Computed values

3C-SiC (F-43m), P on C's site, charge +1, no free-carrier scattering, 1e20 defects/cm³ / PBEsol (partly with r2SCAN force constants) + T-matrix and Boltzmann transport (remark: the same calculation in r2SCAN missed its lab check on dopants that give free carriers; may not be converged in the phonon mesh) / LTC at 300 K with the defect modelled solely by its mass difference ΔM 381 W/mK
wurtzite aluminium nitride (P63mc), P(i) center, charge -1, no free-carrier scattering, 1e20 defects/cm³, averaged over directions / PBEsol (partly with r2SCAN force constants) + T-matrix and Boltzmann transport (remark: the same calculation in r2SCAN missed its lab check on dopants that give free carriers; the defect's scattering is probably a little low) / κ_lat at 300 K with boundary scattering (L = 20 nm) 23.6 W/mK / κ_lat at 300 K with boundary scattering (L = 100 nm) 41.5 W/mK / κ_lat at 300 K with boundary scattering (L = 1000 nm) 56.7 W/mK
alpha-Al2O3 (R-3c), Hf on Al's site, neutral, 1 unpaired electron, averaged over directions / r2SCAN + T-matrix and Boltzmann transport (remark: this method missed its lab check; leaves out scattering by the defect's spin or reorientation; may not be converged in the phonon mesh) / lattice thermal conductivity κL (300 K, 1e17 defects/cm³) 39.5 W/mK / lattice thermal conductivity κL (300 K, 1e18 defects/cm³) 39.0 W/mK / phonon contribution to the thermal conductivity at 300 K with 1 × 10¹⁹ defects per cm³ 36.3 W/mK / phononic thermal conductivity at 300 K with 1 × 10²⁰ defects per cubic centimeter 26.9 W/mK / 300 K lattice thermal conductivity at a defect density of 1E21 cm-3 11.5 W/mK
rutile germanium oxide, F(O) center, charge +1, no free-carrier scattering, 1e20 defects/cm³, averaged over directions / PBEsol (partly with r2SCAN force constants) + T-matrix and Boltzmann transport (remark: the same calculation in r2SCAN missed its lab check on dopants that give free carriers; the defect's scattering is probably a little low) / κ_lat at 300 K with boundary scattering (L = 20 nm) 13.0 W/mK / κ_lat at 300 K with boundary scattering (L = 100 nm) 22.8 W/mK / κ_lat at 300 K with boundary scattering (L = 1000 nm) 34.0 W/mK
C (carbon) (Fd-3m), S(C) center, charge +2, no free-carrier scattering, 1e20 defects/cm³ / HSE06 (partly with r2SCAN force constants) + T-matrix and Boltzmann transport (remark: the same calculation in r2SCAN missed its lab check on dopants that give free carriers; from a small supercell, whose images affect the defect strongly) / LTC at 300 K with the defect modelled solely by its mass difference ΔM 1070 W/mK / κ_lat at 300 K with the defect modeled as a pure force-constant perturbation 1820 W/mK
β-gallia (C2/m), vacant Ga lattice site, tetrahedral Ga site, charge -3, no free-carrier scattering, 1e20 defects/cm³, axes b < c < a / PBEsol (partly with r2SCAN force constants) + T-matrix and Boltzmann transport (remark: the same calculation in r2SCAN missed its lab check on dopants that give free carriers; the defect's scattering is probably a little low; the change in the bonds probably reaches beyond the atoms calculated; a lower structure may have been missed; this charge state may not be the stable one) / lattice thermal conductivity along the a axis at 300 K 9.75 W/mK / κph (∥ b, T = 300 K) 14.9 W/mK / κph (⊥ ab, T = 300 K) 12.3 W/mK
diamond cubic elemental silicon, Zr(Si) center, neutral, Zr relaxed off the site, 1e20 defects/cm³ / r2SCAN + T-matrix and Boltzmann transport (remark: this method missed its lab check) / LTC at 300 K with the defect modelled solely by its mass difference ΔM 89.9 W/mK / κ_lat at 300 K with the defect modeled as a pure force-constant perturbation 80.1 W/mK
β-trisilicon tetranitride / r2SCAN + Boltzmann transport (3- and 4-phonon and isotope scattering) (remark: this method missed its lab check; this method makes the pure crystal's conductivity far too high) / lattice thermal conductivity perpendicular to the c axis at 300 K 141 W/mK / c-axis lattice thermal conductivity κL at 300 K 333 W/mK [experimental value: thermal conductivity = 180 W/(m K) (along c, 300 K)]